rhombohedral PtHgF6 in R-3, no. 148 was studied in SevenNet-l3i5+D3(BJ) (machine-learned potential) (remark: without LO-TO splitting), where its highest zone-center phonon equals 579 cm⁻¹.
cubic SrBaHfVO6 in F-43m, no. 216 (spins ferromagnetic) was studied in LDA, where its density of states within about 0.4 eV of the Fermi level equals 0.347 states/eV per atom, its spin polarisation near the Fermi level equals 60.35 % and its largest spin moment on one atom equals 0.726 μB.
tetragonal NiAuSn in I4/mmm, no. 139 was studied in PBEsol, where its density of states within about 0.2 eV of the Fermi level equals 0.655 states/eV per atom.
Within PBEsol, tetragonal Hf2TiGe2 in P4/mbm, no. 127 is found to have a volume of 17.5 Å³ per atom.
Within HSE06, Hg2Tl4SeS in P2/m is found to have a calculated band gap of 0.00 eV.
tetragonal Ni3Al in I4/mmm, no. 139 was studied in r2SCAN, where its volume equals 11.0 Å³ per atom.
monoclinic InGaTeS in Pm, no. 6 (Pm order with 100% unlike pairs) was studied in M06-2X, where its calculated band gap equals 3.50 eV.
Within HSE06, orthorhombic AuCuZn2 in Pmmn, no. 59 (-1.6% biaxial strain in the (001) plane) is found to have a calculated band gap of 0.00 eV.
Within PBEsol, cubic WCo3 in Pm-3n, no. 223 (spins ferromagnetic) is found to have a density of states within about 0.2 eV of the Fermi level of 1.090 states/eV per atom, a spin polarisation near the Fermi level of -80.53 % and a largest spin moment on one atom of 0.990 μB.
triclinic Ga5NPAs3 in P1, no. 1 (P1 order with 45% unlike pairs) was studied in OFR2 (remark: doubtful: it includes the strain energy of another functional's geometry), where its energy relative to the Cm order with 42% unlike pairs equals 1.892 meV/atom.
hexagonal Mg2LaZnP3 in P63/mmc, no. 194 was studied in HSE06, where its calculated smallest direct gap equals 2.071 eV and its hole mass (harmonic mean over directions) equals 0.303 m_e.
Within PBEsol+SOC, Cu3Nb2S8 in P-3m1 is found to have a magnetic moment of 0.12 μB per atom.
Measurements on TiB2 (P6/mmm) find a volume of 8.59 Å³/atom (diffraction). Within LDA, hexagonal TiB2 is found to have a volume of 8.2 Å³ per atom.
Within r2SCAN, tetragonal VTaSi in I4/mmm, no. 139 (on the lattice of ZrTaSi) is found to have a density of states within about 0.2 eV of the Fermi level of 1.012 states/eV per atom.
Within HISS, hexagonal TiNb2AlC2 in P63/mmc, no. 194 is found to have a volume of 12.8 Å³ per atom.
Within r2SCAN, MgPb4S5 in R-3m (-1% uniaxial strain along [11-20]) is found to have a volume of 24.7 Å³ per atom.